Simulation summary

PtNiGeSi (Pm), at 7.5 GPa by PET-OMAD-S (machine-learned potential) => cell volume per atom 13.4 A^3/atom
BiSbSe2 (P3m1) by PBEsol+D3(BJ) => cell volume per atom 27.0 A^3/atom
TaNiSi2 (P4/mmm) by PBEsol => mass density 9.334 g/cm3, average nearest-neighbor distance 2.612 Å, lattice parameter a 3.875 Å, lattice parameter c 3.505 Å, average of the 12 shortest interatomic distances from the Ta site 2.655 Å
wurtzite HgSe (P63mc) by LDA => isotropic shear modulus μ (Hill approximation) 14.56 GPa, Young's modulus (Voigt–Reuss–Hill average) 40.23 GPa, Poisson's ratio (Voigt–Reuss–Hill average) 0.382, longitudinal sound velocity vl (polycrystalline) 3.036 km/s, transverse wave speed cT in a polycrystalline solid 1.329 km/s, Debye characteristic temperature from elastic data 146.8 K; vs measured: HgSe (F-43m): shear modulus = 14.8 GPa (isotropic average of measured elastic constants), Poisson's ratio = 0.361 (isotropic average of measured elastic constants); HgSe (zincblende, F-43m): Debye temperature = 151 K (from elastic constants, low-temperature limit)
ZrSSe, atomically thin sheet by HSE06 (remark: doubtful) => valence band maximum below the vacuum level 6.30 eV
rutile SnO2 (P42/mnm), +2.4% biaxial strain in the (110) plane, other dimensions held by PBE (remark: without LO-TO splitting) => maximum zone-center phonon frequency (no LO-TO splitting) 660 cm^-1; vs measured: unstrained SnO2 (rutile, P42/mnm): highest zone-centre phonon = 779.2 cm⁻¹ (powder, Raman)
LaLuO3 (P3m1), -2.4% biaxial strain parallel to (0001) by PBE => lattice parameter a 3.674 Å, lattice parameter c 6.152 Å, mass density 8.357 g/cm3, average nearest-neighbor distance 2.272 Å, strain component in the direction normal to (0001) 2.605 %
Ga2PAs (Pmn21) by GW (G₀W₀@PBEsol) => calculated minimum direct band gap 1.781 eV; vs measured: GaP0.5As0.5 (alloy, F-43m): smallest direct gap = 2.04 eV (polycrystal, 1e+17 carriers per cm³, 300 K, electroreflectance)
Nb2MoRu9 (P4/mmm), under 6 GPa pressure by MACE-MPA-0 (machine-learned potential) => cell volume per atom 14.6 A^3/atom
TaWO4 (I-4m2) by PBEsol => bulk modulus B0 225 GPa
NbMo3S6Se2 (Pm) by LDA (remark: doubtful) => DOS near EF (about ±0.4 eV) 0.262 states/eV per atom
Ag2Cu3AuSn2 (Pm) by PBE => formation energy 0.04 eV atom⁻¹
Eu12Co6Pb (Im-3) by PBE+U => lattice parameter a 10.51 Å
GaB2Sb3 (Cc) by RPBE (remark: doubtful: it includes the strain energy of another functional's geometry) => formation energy 0.28 eV atom⁻¹
10H-SiC (P3m1), -1% [0001] uniaxial strain by GFN1-xTB (tight binding) => cell volume per atom 11.2 A^3/atom; vs measured: unstrained SiC (P3m1): volume = 10.34 Å³/atom (diffraction)
Sc3InN4 (C2/m), +0.75% [001] uniaxial strain by PBE => cell volume per atom 11.9 A^3/atom
GeBiSbTe4, atomically thin sheet, biaxial strain ε∥ = +2% by PBE => lowest optical phonon frequency at Γ (imaginary shown as negative) 25.52 cm^-1
Zr2Si4C3Ge3 (P3m1) by rev-vdW-DF2 => formation energy 0.10 eV atom⁻¹
Ge2CO2, atomically thin sheet, biaxial strain ε∥ = -3% by PBE+D3 => valence band maximum below the vacuum level 7.87 eV
Ga5AlN6 (R3), under biaxial strain of -2.4% in the (0001) plane, other dimensions fixed by LDA => mh* (harmonic average over directions) 0.538 m₀
B2PN, atomically thin sheet, biaxial strain ε∥ = -1.5% by WC => E_strain 12.99 meV per atom, average in-plane stress (tensile positive) -4.004 N/m
rocksalt NaCl by HSE06@PBE => calculated bandgap energy 6.25 eV; vs measured: band gap = 8.75 eV (rock salt, mostly low-temperature values)
Ba2PbSn3O9 (P4/mmm), +3% uniaxial strain along [100], other dimensions held by r2SCAN => calculated bandgap energy 1.39 eV
Co5PdNi (Cm) by MACE-MPA-0 (machine-learned potential) => formation energy 0.05 eV atom⁻¹